Calculated properties

Within r²SCAN+rVV10, YAG (YAG) is found to have a formation energy of -3.64 eV/atom. When Y3Al5O12 (Ia-3d) is measured, the formation enthalpy is -7177 kJ/mol (298 K, calorimetry).
Within PBEsol, Cu (R-3m) is found to have a volume of 11.3 Å³/atom. Measurements on Cu (Fm-3m) find a volume of 11.81 Å³/atom (diffraction).
Within r2SCAN, a neutral missing Ti atom (v_{Ti}) in TiZr2C3 (I4/mmm, No. 139) (periodic cell with 30 atoms) is found to have a mean outward shift of the defect site's first shell of neighbours of 0.190 Å and a largest shift of a host atom of 0.194 Å.
Within PBEsol, AlCo3Sc2 (R-3m, No. 166) is found to have a density of 5.935 g/cm³, a mean distance to the nearest neighbour of 2.516 Å, a lattice constant a of 4.997 Å, a lattice constant c of 11.40 Å and a mean distance from Co to its 12 nearest neighbours of 2.652 Å.
Al on the Ge site (Al_{Ge}) in Ti2Hf2GeSi7 (C2, No. 5) (1 of 4 replaced) was studied in PBEsol, where its density of states within about 0.4 eV of the Fermi level equals 0.353 states/eV per atom.
Within HSE06, the (110) surface of CuIrS2 (P21/m) (12.2 Å film) is found to have a calculated smallest direct gap of 1.811 eV.
Al2Cu3Ag (P3m1, No. 156) was studied in LDA, where its density of states within about 0.4 eV of the Fermi level equals 0.294 states/eV per atom.
Within r2SCAN, F on the O site (F_{O}) (next to 2 Hf and 1 Mn) in MnHfO4 (P2/c, No. 13) (1 of 16 replaced) (remark: not the ground state) is found to have a net spin moment of the cell of 13 μB and a largest spin moment on one atom of 3.364 μB.